DFT results

## ordered Hf0.5Ti0.5Cr2 (No. 51), m/n superlattice, m = 2, n = 2
MS-B86bl results
volume: 13.8 Å³ per atom

## Zn4SSeTe2 (No. 82)
PET-MAD-S 1.6+D3(BJ) (machine-learned potential) results
volume: 24.1 Å³ per atom

## Cu3AsS4 (No. 215)
MACE-MPA-0 (machine-learned potential) results
volume: 18.7 Å³ per atom
lab value: Cu3AsS4 (Pmn21): volume 18.27 Å³/atom (diffraction)

## Cs3RbSn4Bi2Sb2 (No. 6), m/n superlattice, m = 2, n = 2
MACE-MPA-0 (machine-learned potential) results
volume: 42.0 Å³ per atom

## Ca2CdZnS4 (Pmm2)
GGA-PBEsol results
volume: 25.8 Å³ per atom

## La2SeSF2 (No. 99), m/n superlattice, m = 1, n = 1
r²SCAN results
volume: 19.8 Å³ per atom

## CdHgC2N4 (No. 166), m/n superlattice, m = 2, n = 2
PET-MAD-S 1.6 (machine-learned potential) results
volume: 13.6 Å³ per atom

## Pd2AuSn (No. 225)
r²SCAN results
volume: 16.9 Å³ per atom